According to rVV10, SnGeSeTe (space group R3m) has an incompressibility of 35 GPa.
At the r²SCAN level, NiAu2Sn4 (space group C2/m) shows a mean density of states in a window of roughly ±0.2 eV centred on E_F of 0.369 states/eV per atom.
At the r²SCAN level, CuAu5 (space group P2/m) (remark: doubtful: it includes the strain energy of another functional's geometry) shows an enthalpy of formation of -0.01 eV per atom.
According to mTASK, Fr2PtF5 (space group P4/mmm) has an index of refraction n for 193 nm light of 1.696 and an optical constant k at λ = 193 nm of 0.080.
According to HSE06, CaMg5Se6 (space group C2/m) (+1.6% biaxial strain in the (100) plane) has an electron effective mass of 0.34 m₀.
At the r²SCAN+D3(BJ) level, C14H12O8S4 (space group P-1) (at 3 GPa) shows a unit-cell parameter a of 6.683 Å, a b-axis lattice constant of 6.858 Å, a lattice constant c of 8.272 Å, a mass per unit volume of 2.040 g/cm3, an average nearest-neighbour interatomic distance of 1.248 Å and a minimum first-shell distance around S of 1.732 Å. When C14H12O8S4 (P-1) is measured, a = 6.867, b = 7.878, c = 8.434 Å (single crystal, 100 K, single-crystal X-ray diffraction, on the paper's own axes).
At the r²SCAN level, LuCuSn2 (space group P4/nmm) (remark: doubtful) shows a mean density of states in a window of roughly ±0.2 eV centred on E_F of 0.349 states/eV per atom.
At the r²SCAN level, Ge3Si4C5 (space group P3m1) shows an atomic volume of 12.7 A^3/atom.
At the MACE-MPA-0 (machine-learned potential) level, NaCa4Ta3O12 (space group Im-3m) shows a polycrystalline longitudinal sound velocity of 5.990 km/s, a v_t (polycrystal) of 3.021 km/s and a Debye temperature (elastic) of 425.1 K.
According to SOGGA11, LaY2ScP4 (space group Imma) (-2.25% biaxial strain in the (001) plane) has an E_strain of 13.24 meV/atom and an average in-plane normal stress (+ tensile, − compressive) of -3.961 GPa.
According to MGGAC, MnSe2 (space group P-3m1) (spins parallel) has a maximum spin magnetic moment on a single atom of 3.391 μB. In experiments on MnSe2 (pyrite, Pa-3), the ordered moment is 5 μB (for Mn).
At the HSE06+D3 level, C6H6AlIO2 (space group P-1) (at 0.5 GPa) shows a first-shell Al bond distance (max.) of 1.713 Å and a (V − V_0)/V_0 of -4.321 %.